Simulation summary

When WZ GaAs (+2.4% uniaxial strain along [0001]) is calculated with GFN1-xTB (tight binding), the ΔE vs. the undeformed cell is 4.473 meV per atom and the longitudinal stress in uniaxial tension (+) or compression (−) is 2.434 GPa.
We ran HSE06 on cubic Ti4Zn3SnO12 in Im-3 and found that its calculated bandgap is 2.28 eV.
Experiment gives Ta2MgO6 (P42/mnm) a band gap of 4.28 eV (absorption edge in optical transmission). We ran HSE06@PBE on trirutile-type Ta2MgO6 and found that its calculated minimum direct band gap is 4.815 eV.
As measured, unstrained TiGdGe (I4/mmm) has a = 4.046, c = 15.378 Å (powder X-ray diffraction). We ran PBEsol on CeScSi-type TiGdGe (-2% biaxial strain in the (001) plane) and found that its lattice constant a is 3.922 Å, its cell length c is 15.68 Å, its calculated density is 7.647 g/cm³, its average nearest-neighbor distance is 2.778 Å, its shortest Gd–X distance (X in the first shell) is 2.919 Å and its maximum first-shell Gd–neighbour separation r_max is 3.593 Å.
When rhombohedral GeSi3 in R3m (-2.4% uniaxial strain along [0001]) is calculated with PBE, the calculated minimum direct band gap is 0.802 eV.
When orthorhombic ZrSi in Cmmm is calculated with PBE, the frequency of the lowest Γ-point optical mode (negative values denote imaginary frequencies) is 105.6 1/cm.
We ran WC on cubic Zn4Mn in Im-3m (remark: not the ground state) and found that its magnetic moment is 0.00 μ_B/atom.
We ran PBE on trigonal SnIn5Li6 in P3m1 and found that its DOS within ~0.4 eV of E_F is 0.337 states/eV per atom.
We ran PET-OMat-S (machine-learned potential) on tetragonal Cr3P in I-42m (remark: without LO-TO splitting) and found that its ω_max(Γ) is 481 1/cm.
When orthorhombic Ni2PtCo in Pmm2 is calculated with PBEsol, the magnetic moment is 0.88 μ_B/atom.
When monoclinic NbTi2HfN4 in P2/m (at 8 GPa) is calculated with PW91, the calculated bandgap is 0.00 eV.
We ran GW (G0W0@PBE) on trigonal Ga2In2SSe3 in P3m1 (at 0.5 GPa) and found that its calculated minimum direct band gap is 1.404 eV.
When orthorhombic Ru3TiO8 in Immm (-0.8% biaxial strain in the (001) plane) is calculated with r²SCAN, the DOS within ~0.4 eV of E_F is 0.612 states/eV per atom, the ΔE vs. the undeformed cell is 2.788 meV per atom and the mean in-plane normal stress in the tension-positive convention is -5.147 GPa.
When WMo3S3Se5 in P3m1 (+1.5% shear strain between [0001] and [1-100]) is calculated with PBE (remark: doubtful: the gap is so narrow that the bands may be inverted), the average electron effective mass is 0.62 m_e.
We ran rev-vdW-DF2 on β-SnSe in Cmcm (+1.5% biaxial strain in the (010) plane) and found that its maximum first-shell Sn–neighbour separation r_max is 3.068 Å and its out-of-plane strain ε_⊥ for the (010) orientation is -0.316 %.
We ran PBEsol on monoclinic WHfN2 in C2/m and found that its ΔH_f is -1.02 eV/atom.
When Co3Ni3Cd2N2 in Pmmm (+4.5% uniaxial strain along [100]) is calculated with PBEsol, the cell volume per atom is 11.1 A^3/atom.
When TaNbN2 in Ama2 (+1.6% biaxial strain in the (100) plane) is calculated with PBE, the ΔE vs. the undeformed cell is 12.43 meV per atom and the mean in-plane normal stress in the tension-positive convention is 11.29 GPa.
When trigonal Cd4Mg2S3Se3 in P3m1 is calculated with HSE06, the calculated bandgap is 2.01 eV.
When hexagonal Zr6BSn2 in P-62m is calculated with WC (remark: doubtful), the DOS within ~0.2 eV of E_F is 0.675 states/eV per atom.
We ran PBE+D3(BJ) on hexagonal PbCuLa in P63/mmc (remark: doubtful) and found that its DOS within ~0.2 eV of E_F is 0.275 states/eV per atom.
When monoclinic Zn3CdO4 in Cm is calculated with SevenNet-l3i5 (machine-learned potential), the frequency of the lowest Γ-point optical mode (negative values denote imaginary frequencies) is 64.55 1/cm.
When rhombohedral In2Sc3N5 in R-3m (-3% biaxial strain in the (0001) plane) is calculated with PBEsol, the cell volume per atom is 11.2 A^3/atom.
We ran revPBE on β-AlLi in Fd-3m (+1.5% biaxial strain in the (001) plane) and found that its frequency of the lowest Γ-point optical mode (negative values denote imaginary frequencies) is 260.0 1/cm.
We ran PBEsol on orthorhombic CaCO3 in Pnma (-1.6% biaxial strain in the (001) plane) and found that its calculated bandgap is 4.67 eV.
When monoclinic LiAsI4 in C2/m is calculated with HSE06@PBE, the calculated minimum direct band gap is 2.321 eV.
When orthorhombic Bi2ScNaAs2 in Pmm2 is calculated with r²SCAN, the cell volume per atom is 25.8 A^3/atom.
When a two-dimensional (2D) nanosheet of Zn2NBr (-1% biaxial strain in its plane) is calculated with PBEsol+SOC (remark: doubtful), the E_vac − E_VBM is 4.23 eV.
We ran PBEsol on trigonal Ga2In3YN6 in P3m1 and found that its calculated bandgap is 0.56 eV.
We ran RPBE on rhombohedral HTaO3 in R-3 (remark: doubtful) and found that its direction-averaged hole mass m_h (harmonic mean) is 2.005 m_e.
When hexagonal B4N3P in P-6m2 is calculated with GFN1-xTB (tight binding) (remark: doubtful: it relaxed to a cell whose proportions differ from the given one's by over 8%), the bulk modulus B is 117 GPa.
We ran PBE+D3(BJ) on orthorhombic ZnSn5O6 in Pmm2 and found that its ΔH_f is -1.30 eV/atom.